Computed values

formula & space group & case & method & remark & volume [Å³/atom] & expt. \\
\hline
Co5Sc & P6/mmm & - & DFT-PBEsol & - & 12.4 & - \\
PbNb2C & P6_3/mmc & - & PET-OMAD-S (machine-learned potential) & - & 16.2 & - \\
Zn2PtPd2O8 & C2/m & - & LAK & - & 11.8 & - \\
Au7Ru & Fm-3m & - & PET-OMat-S (machine-learned potential) & - & 17.4 & - \\
YLu3Cu4C4 & Fmm2 & - & DFT-r2SCAN & - & 15.0 & - \\
C34H28N4 & C2/m & at 1.5 GPa & DFT (LDA) & - & 8.1 & C34H28N4 (C2/m) at ambient pressure: volume = 10.25 Å³/atom (296 K, diffraction) \\
GaHg2AgTe4 & I-4 & - & MACE-MPA-0 (machine-learned potential) & - & 34.6 & - \\
MoNb3Hf2N6 & Amm2 & (001) biaxial strain, ε = -2% & DFT-PBEsol & - & 10.4 & - \\
SnHf2S4Se2 & P3m1 & at 0.5 GPa & MACE-MPA-0+D3(BJ) (machine-learned potential) & - & 22.5 & - \\
Mo5Ni & Cmmm & - & DFT-PBEsol & - & 14.7 & - \\
ZrHf2Se4Te2 & Cm & - & rev-vdW-DF2 & - & 26.7 & - \\
ordered Mg0.5Zn0.5Ag & P4/mmm & - & DFT-r2SCAN & - & 16.7 & Mg0.5Zn0.5Ag (Fm-3m): volume = 16.78 Å³/atom (diffraction) \\
tetragonal copper cadmium germanium selenide & - & (100) biaxial strain, ε = -4.5% & SOGGA & - & 21.7 & - \\
Pb3CaGe2O8 & C2 & - & r2SCAN+SOC & - & 15.3 & - \\
Mo2Ir2Si3Ge & P4mm & - & DFT-r2SCAN & - & 13.8 & - \\
C24H56BiI9N4 & P-1 & - & DFT-r2SCAN & doubtful: the cell isn't fully relaxed & 12.8 & volume = 12.49 Å³/atom (290 K, diffraction) \\